DFT results

PBE run on Pb2MgBr6 [P-3m1] (remark: doubtful) finished: directionally averaged hole effective mass (harmonic mean) = 1.672 mₑ
PBE run on YHF [F-43m] finished: single-crystal elastic constant C44 = 44.85 GPa, Poisson's ratio ν_H in the Hill approximation = 0.322, longitudinal wave speed c_L in a polycrystal = 5.492 km/s, shear sound speed (polycrystalline) = 2.813 km/s, Debye temperature Θ_D from the average sound velocity = 396.0 K
vdW-DF-cx run on ordered MoS0.25Se0.25Te1.5, two-dimensional structure (remark: doubtful) finished: work function φ = 4.92 eV
r2SCAN+SOC run on Cu3Au-type HfRh3, -3.6% equibiaxial strain in (001) finished: volume = 14.5 Å3/atom; vs observed: unstrained HfRh3 (Pm-3m): volume = 14.96 Å³/atom (diffraction)
PBE run on Fe2MnNi [P2/m] (remark: not the ground state) finished: mass density = 8.605 g/cm3, average nearest-neighbor distance = 2.469 Å, cell length a = 4.316 Å, b-axis lattice constant = 2.469 Å, length of lattice vector c = 4.325 Å, cell angle beta (conventional cell) = 109.4 degrees
PBE run on Y3Sc2InN6 [P3m1] finished: theoretical minimum direct band gap = 1.051 eV
PBE run on niobium nitride [P63mc] finished: volume = 13.1 Å3/atom; vs observed: NbN (Fm-3m): volume = 10.50 Å³/atom (diffraction)
LDA run on ordered Ga0.625Al0.375As0.5Sb0.5 [Cm] finished: volume = 25.0 Å3/atom
PBEsol run on Ca3Mn2O7 [Cmcm], -1.2% biaxial strain in the (001) plane finished: cell length a = 18.72 Å, b-axis lattice constant = 5.259 Å, length of lattice vector c = 5.260 Å, mass density = 4.387 g/cm3, average nearest-neighbor distance = 1.965 Å, minimum first-shell distance around Mn = 1.859 Å; vs observed: Ca3Mn2O7 (Cmcm): a = 19.37, b = 5.27, c = 5.27 Å (diffraction, on the paper's own axes)
r2SCAN run on W2NbCN2 [Pm] finished: volume = 11.2 Å3/atom
LDA run on Pb2AlBiO6 [P4/mmm] finished: formation energy from the elements = -1.73 eV/atom
rev-vdW-DF2 run on W3MoS4Te4 [P3m1], +2% biaxial strain in the (0001) plane (remark: doubtful) finished: strain energy = 10.11 meV/atom
LAK run on Li3WBr6 [Fm-3m] finished: electronic density of states near the Fermi level (within about 0.2 eV) = 0.941 states/eV per atom
GW (G₀W₀@PBE) run on HfSnO4 [P-4m2], using the HfTiO4 cell parameters finished: theoretical energy gap = 3.38 eV
PBE+D3(BJ) run on delafossite copper indium oxide, +1% equibiaxial strain in (10-10) (remark: doubtful: the gap is so narrow that the bands may be inverted) finished: directionally averaged hole effective mass (harmonic mean) = 2.384 mₑ
LDA run on tantala [C2/m] finished: theoretical energy gap = 3.09 eV; vs observed: Ta2O5 (phase not stated): band gap = 3.9 eV
r2SCAN run on Ta2CrV2N5 [P3m1] finished: electronic density of states near the Fermi level (within about 0.2 eV) = 0.231 states/eV per atom
PBE run on zirconium disulfide, two-dimensional structure, uniaxial strain ε_xx = +0.75%, x ∥ shortest lattice vector (remark: without LO-TO splitting) finished: top zone-centre optical mode = 331 cm⁻¹
PBE run on HgBe3S3Se [P3m1] finished: formation energy from the elements = -0.66 eV/atom
AM05 run on indium monoselenide, two-dimensional structure, +0.5% in-plane biaxial strain finished: electron affinity = 4.39 eV
PBE run on CoIr [P-3m1] finished: net spin moment = 0.81 μB per atom
r2SCAN run on B8 aluminum arsenide finished: volume = 18.1 Å3/atom; vs observed: AlAs (F-43m): volume = 22.67 Å³/atom (diffraction)
r2SCAN run on B1 sodium bromide, at p = 3 GPa finished: directionally averaged hole effective mass (harmonic mean) = 0.928 mₑ, temperature of fusion (T_fus) = 1447 K; vs observed: NaBr (NaCl type, Fm-3m) at ambient pressure: melting point = 747 °C
rigid-ion Morse (force field) run on zirconium germanate [P321], at p = 0.5 GPa finished: volume = 24.0 Å3/atom; vs observed: ZrGeO4 (I41/a) at ambient pressure: volume = 10.41 Å³/atom (diffraction)